Computed values

According to r²SCAN, monoclinic ordered PbZnS0.5Te1.5 (#6) has a Pb-site bond length averaged over the 4 nearest neighbours of 3.147 Å.
At the Hartree-Fock+SOC level, orthorhombic BaCd2O3 (#71) shows a volume of 16.2 A^3/atom.
At the r²SCAN level, rhombohedral Al2CaO6Sn (#146) shows an electron effective mass of 0.41 m_e.
At the AM05 level, NaCl-type lanthanum monoselenide shows a volume of 27.8 A^3/atom. As measured, it has a volume of 27.82 Å³/atom (diffraction).
At the PBEsol level, rhombohedral Au3In2P5 (#160) shows a volume of 22.4 A^3/atom.
According to r2SCAN+D3(BJ)-ATM, rhombohedral GaNTi2 (#166) has a near-Fermi-level density of states (DOS, window half-width ≈ 0.2 eV) of 0.401 states/eV per atom and an average electron speed at the Fermi level of 3.502 10⁵ m/s.
According to LDA, tetragonal NiPdTi2 (#99) has a volume of 13.8 A^3/atom.
At the PBEsol level, monoclinic Mg2SnTe4Tl2 (#12) (remark: without LO-TO splitting) shows a highest-frequency Γ mode without LO–TO splitting of 271 cm^-1.